Computed values

LiNO2 in Imm2 by r2SCAN meta-GGA => volume per atom 10 Å³ per atom
TiCu2Al in P2/m by SevenNet-l3i5 (machine-learned potential) => volume per atom 14 Å³ per atom [measured: TiCu2Al (Fm-3m): volume = 13.66 Å³/atom (diffraction)]
Li2BaCaP2 in P-3m1 by DFT (PBEsol) => volume per atom 22 Å³ per atom
Ti3Mo in P4/nmm by r2SCAN meta-GGA => volume per atom 17 Å³ per atom